r2SCAN predicts that cubic Ti3SnC [Pm-3m] has a ρ of 6.02 g cm⁻³, an energy above the convex hull of competing phases of 63 meV atom⁻¹, a cohesion energy of 5.63 eV/atom and a total DOS at the Fermi energy of 0.71 per eV per atom.

r2SCAN predicts that hexagonal KCu3Sb5 [P6/mmm] has an atomic volume of 25.7 Å³ per atom.

r2SCAN predicts that tetragonal Ca2BN2 [I4/mmm] has a ρ of 2.87 g cm⁻³, an energy above the convex hull of competing phases of 97 meV atom⁻¹, a cohesion energy of 5.12 eV/atom and a total DOS at the Fermi energy of 0.21 per eV per atom.

When Hg3(BO3)2 (R-3c) is measured, the volume is 13.55 Å³/atom (293 K, diffraction). PBEsol predicts that Hg3(BO3)2 [R-3c] has an atomic volume of 14.1 Å³ per atom.